* PdYLiSi (space group F-43m): BEEF-vdW average volume per atom 16.9 A^3/atom
* InZnGe (space group P4/nmm): DFT (r2SCAN) average volume per atom 20.4 A^3/atom
* Cu5Ge (space group R32), +0.8% biaxial strain in the (0001) plane: hybrid DFT (HSE06) average volume per atom 12.6 A^3/atom
* Ti3MoC2Si2 (space group Pmm2): r2SCAN+SOC average volume per atom 13.5 A^3/atom
* Zr2Ta4C3 (space group P31m): DFT (PBEsol) average volume per atom 14.5 A^3/atom
* Ru3WC4 (space group R3m): DFT (PBEsol) average volume per atom 11.3 A^3/atom
* ZnRh2Ti (space group Pmmm): DFT (PBEsol) average volume per atom 13.7 A^3/atom
* lead monoxide (space group P63mc): rVV10 average volume per atom 21.8 A^3/atom [experiment: PbO (P4/nmm): volume 19.88 Å³/atom (300 K, diffraction)]